With r2SCAN, we obtain for pyrochlore Lu2V2O7 in Fd-3m a largest atomic magnetic moment of 0.83 μB, a saturation magnetisation μ_0M_s of 0.19 T and an energy by which FM order is favored over the best competing order of 9 meV per magnetic atom. As measured, it has an ordered moment of 0.97 μB (powder, for V, 5 K, SQUID saturation moment per V) and a saturation moment per atom of 0.169 μB (pyrochlore, 4.2 K).
With HSEsol, we obtain for orthorhombic Mg31GeTe24S8 in Cmm2 a calculated band gap with SOC of 1.41 eV, a volumetric mass density of 3.57 g cm⁻³ and a formation energy with respect to competing phases of 60 meV atom⁻¹.
With r2SCAN+rVV10, we obtain for ZnSb2O4 in Pnma a volumetric mass density of 5.81 g cm⁻³, a formation energy with respect to competing phases of 41 meV atom⁻¹ and a cohesive energy (E_coh) of 4.11 eV atom⁻¹.
With PBEsol, we obtain for orthorhombic Pd3Si in Pnma a volumetric mass density of 10.16 g cm⁻³, a formation energy with respect to competing phases of -40 meV atom⁻¹ and a N(EF) of 0.20 per eV per atom. Experimentally, it has a density of 10.12 g/cm³ (cementite (D011), calculated from X-ray cell).
With r2SCAN, we obtain for a (11-20) slab of hexagonal Y3Zr2Sn3 in P63/mcm (remark: on the Sn side of (11−20), C next to Zr, H to Y and Zr) a CH4 dissociated-state energy with the fragments next to each other (r2SCAN meta-GGA) of -2.02 eV.
With r2SCAN+rVV10, we obtain for tetragonal Zr3Si3TeSe2 in P4/nmm an atomic volume of 20 Å³/atom.
With r2SCAN, we obtain for cubic Ti7Nb2N9 in Fm-3m an atomic volume of 10 Å³/atom.
With r2SCAN+rVV10, we obtain for AsS3 in P1 an atomic volume of 26 Å³/atom.
Calculations on orthorhombic BaZrSe3 in Pnma with the study of doping limits (r2SCAN+rVV10, against HSE06's band edges) yield a Fermi-level limit for hole doping, measured upward from the top of the valence band of -0.57 eV and a depth of the n-type pinning level below the bottom of the conduction band of -0.87 eV.
Calculations on hexagonal K2Br in P63/mmc with HSE06 yield a calculated energy band gap of 0.0 eV.
With r2SCAN+rVV10, we obtain for orthorhombic NaOH·H2O in Pbca an E_exf of 22.3 meV Å⁻².
Calculations on a P-on-S substitution in triclinic Li3Cu3Zn2Al6SeS13 in P1 with r2SCAN, against HSE06's band edges yield a depth of the impurity acceptor level above the top of the valence band of 0.40 eV and a deepest defect level measured from the nearest band edge of 0.40 eV.
Calculations on LaLuB2O6 in P21/c with r2SCAN+U ΔSCF, scaled to measurement yield a first 4f-to-5d absorption energy E_abs of Ce(III) of 3.44 eV and an emission energy Eem of the 5d → 4f transition of Ce³⁺ of 3.08 eV.
With r2SCAN, we obtain for a (001) slab of orthorhombic KInH4 in Pnma a surface energy γ of 0.1 J/m^2.
Calculations on tetragonal Cu4Si5O12 in I-4 with r2SCAN yield a net magnetization of 0.0 Bohr magnetons per atom.
Calculations on orthorhombic BaAg in Cmcm with r2SCAN+rVV10 yield a calculated energy band gap of 0.0 eV.